Computed values

Task: estimate the WC result for RuY (space group Pm$\bar{3}$m, #221).
Answer: average DOS within approximately ±0.2 eV of the Fermi level 0.887 states/eV per atom and average electron speed at the Fermi level 5.463 10⁵ m/s

Task: estimate the PBEsol+U result for AgGd$_2$Zn (space group P4/mmm, #123).
Answer: average DOS within approximately ±0.2 eV of the Fermi level 0.709 states/eV per atom, average electron speed at the Fermi level 3.564 10⁵ m/s, near-E$_F$ spin polarization 25.77 % and maximum local spin moment 7.025 μ_B

Task: estimate the rSCAN result for PdNiIn2 (space group P3m1).
Answer: average DOS within approximately ±0.2 eV of the Fermi level 0.596 states/eV per atom

Q: What does OFR2 give for CGeSi (space group I$\bar{4}$m2, #119)?
A: The average DOS within approximately ±0.2 eV of the Fermi level is 0.130 states/eV per atom.

Task: estimate the TM result for CoMoRu$_3$Ti$_3$ (space group P4mm, #99) ((100) biaxial strain, ε = +3%).
Answer: average DOS within approximately ±0.2 eV of the Fermi level 0.524 states/eV per atom, near-E$_F$ spin polarization -4.01 % and maximum local spin moment 1.455 μ_B

Task: estimate the DFT (LDA) result for GeSeZn (space group P3m1, #156) (constrained to the HgGeSe lattice).
Answer: average DOS within approximately ±0.2 eV of the Fermi level 0.347 states/eV per atom and average electron speed at the Fermi level 6.817 10⁵ m/s

Experiment gives Fe2Zr (Fd-3m) an ordered moment of 1.56 μB (MgCu2 type, for Fe).
Q: What does DFT (r2SCAN) give for C15 Fe$_2$Zr (space group Fd$\bar{3}$m, #227)?
A: The average DOS within approximately ±0.2 eV of the Fermi level is 0.580 states/eV per atom, the near-E$_F$ spin polarization is 5.01 % and the maximum local spin moment is 2.440 μ_B.

Q: What does HISS give for C$_5$Hf$_4$Nb (space group I4/m, #87)?
A: The average DOS within approximately ±0.2 eV of the Fermi level is 0.131 states/eV per atom.

Q: What does DFT (r2SCAN) give for Cd$_3$Cu$_2$Mn$_3$ (space group Immm, #71)?
A: The average DOS within approximately ±0.2 eV of the Fermi level is 0.399 states/eV per atom, the near-E$_F$ spin polarization is -34.10 % and the maximum local spin moment is 4.042 μ_B.

Task: estimate the mBEEF result for SSc$_3$ (space group R$\bar{3}$c, #167) (remark: doubtful: the average over energy may be far from the value at the Fermi level itself, and can even change the other way).
Answer: average DOS within approximately ±0.2 eV of the Fermi level 1.142 states/eV per atom

Q: What does hybrid DFT (HSE06) give for Ca4Ni4Pb (space group C2/m)?
A: The average DOS within approximately ±0.2 eV of the Fermi level is 0.408 states/eV per atom.

Task: estimate the hybrid DFT (HSE06) result for Ge$_2$NiRu (space group P2$_1$/m, #11).
Answer: average DOS within approximately ±0.2 eV of the Fermi level 0.269 states/eV per atom

Experiment gives Pt3V (phase not stated) an ordered moment of 1 μB (for V, 1.7 K, atomically ordered).
Task: estimate the PBEsol+SOC result for Pt$_3$V (space group P6$_3$/mmc, #194) (ferromagnetic (0001) planes stacked antiferromagnetically).
Answer: average DOS within approximately ±0.2 eV of the Fermi level 1.101 states/eV per atom, maximum local spin moment 0.612 μ_B and maximum absolute m$_{orb}$ over all atomic sites 0.019 μ_B

Task: estimate the DFT-PBEsol result for Fe$_5$Sn (space group C2/m, #12) (ISPIN = 1).
Answer: average DOS within approximately ±0.2 eV of the Fermi level 1.571 states/eV per atom and ΔE relative to the FM-initialized calculation 176.8 meV per Fe atom

Task: estimate the DFT (r2SCAN) result for AlBIr$_2$ (space group Cmcm, #63) (constrained to the Ir$_2$GaB lattice).
Answer: average DOS within approximately ±0.2 eV of the Fermi level 0.246 states/eV per atom

Q: What does hybrid DFT (HSE06) give for YNiAl4Ge2 (space group R-3m)?
A: The average DOS within approximately ±0.2 eV of the Fermi level is 0.146 states/eV per atom.

Task: estimate the DFT (LDA) result for Ta2Co2Al (space group P4/mbm).
Answer: average DOS within approximately ±0.2 eV of the Fermi level 0.624 states/eV per atom

Q: What does hybrid DFT (HSE06) give for MgAl3 (space group I4/mmm) (on the lattice of VAl3)?
A: The average DOS within approximately ±0.2 eV of the Fermi level is 0.295 states/eV per atom and the average electron speed at the Fermi level is 14.21 10⁵ m/s.

Task: estimate the TM result for Se$_4$Ta$_5$ (space group I4/m, #87).
Answer: average DOS within approximately ±0.2 eV of the Fermi level 0.499 states/eV per atom

Q: What does DFT (LDA) give for Pt (space group Fm-3m)?
A: The average DOS within approximately ±0.2 eV of the Fermi level is 1.780 states/eV per atom and the average electron speed at the Fermi level is 4.411 10⁵ m/s.

Q: What does hybrid DFT (HSE06) give for Ba2CuPd3Zn4 (space group C222) (+2% uniaxial strain along [100])?
A: The average DOS within approximately ±0.2 eV of the Fermi level is 0.362 states/eV per atom, the strain-induced change in total energy is 1.020 meV atom⁻¹ and the σ$_{uniaxial}$ (tensile > 0) is 0.721 GPa.

Q: What does DFT-PBEsol give for CoCu$_4$Ni$_5$ (space group P4/mmm, #123) (remark: doubtful: the average over energy may be far from the value at the Fermi level itself, and can even change the other way)?
A: The average DOS within approximately ±0.2 eV of the Fermi level is 1.093 states/eV per atom.

When Ni (fcc, Fm-3m) is measured, the ordered moment is 0.6 μB (for Ni, 0 K, neutron diffraction).
Q: What does PBEsol+SOC give for nickel (space group Im$\bar{3}$m, #229)?
A: The average DOS within approximately ±0.2 eV of the Fermi level is 1.849 states/eV per atom, the maximum local spin moment is 0.506 μ_B and the maximum absolute m$_{orb}$ over all atomic sites is 0.037 μ_B.

As measured, unstrained UGe2 (orthorhombic, Cmmm) has an ordered moment of 1.4 μB (for U, quoted from earlier experiment).
Q: What does hybrid DFT (HSE06) give for uranium digermanide (space group Cmmm, #65) ((100) biaxial strain, ε = +3%)?
A: The average DOS within approximately ±0.2 eV of the Fermi level is 0.411 states/eV per atom, the near-E$_F$ spin polarization is 2.15 % and the maximum local spin moment is 1.800 μ_B.

Task: estimate the vdW-DF3-opt1 result for Pd$_2$Ta (space group Immm, #71).
Answer: average DOS within approximately ±0.2 eV of the Fermi level 0.585 states/eV per atom and average electron speed at the Fermi level 5.305 10⁵ m/s

Q: What does HISS give for CoGe$_2$V (space group P4/nmm, #129) ((001) biaxial strain, ε = +1%)?
A: The average DOS within approximately ±0.2 eV of the Fermi level is 0.227 states/eV per atom.

Task: estimate the rev-vdW-DF2 result for HfS$_6$VZr (space group R3, #146).
Answer: average DOS within approximately ±0.2 eV of the Fermi level 0.518 states/eV per atom, near-E$_F$ spin polarization 96.93 % and maximum local spin moment 1.008 μ_B

Q: What does DFT (r2SCAN) give for AlAsGa$_3$Sb$_3$ (space group P3m1, #156) ((0001) in-plane biaxial strain of +2%, no out-of-plane cell relaxation)?
A: The average DOS within approximately ±0.2 eV of the Fermi level is 0.033 states/eV per atom, the strain-induced change in total energy is 9.101 meV atom⁻¹ and the mean in-plane normal stress in the tension-positive convention is 2.599 GPa.

Q: What does v2-sregTM give for SrMgPt4Sn2 (space group R-3m) (+1% uniaxial strain along [0001])?
A: The average DOS within approximately ±0.2 eV of the Fermi level is 0.355 states/eV per atom.

Task: estimate the DFT (r2SCAN) result for Au$_4$Cu$_3$In (space group I4/mmm, #139) (uniaxial strain ∥ [100]: +0.8%).
Answer: average DOS within approximately ±0.2 eV of the Fermi level 0.319 states/eV per atom and σ$_{uniaxial}$ (tensile > 0) -0.204 GPa

Q: What does SCAN+rVV10 give for Cl$_5$Cs$_2$Rh (space group P4/mmm, #123)?
A: The average DOS within approximately ±0.2 eV of the Fermi level is 0.505 states/eV per atom and the maximum local spin moment is 0.195 μ_B.

Task: estimate the hybrid DFT (HSE06) result for CaCoP$_2$Rh$_4$ (space group Immm, #71).
Answer: average DOS within approximately ±0.2 eV of the Fermi level 0.394 states/eV per atom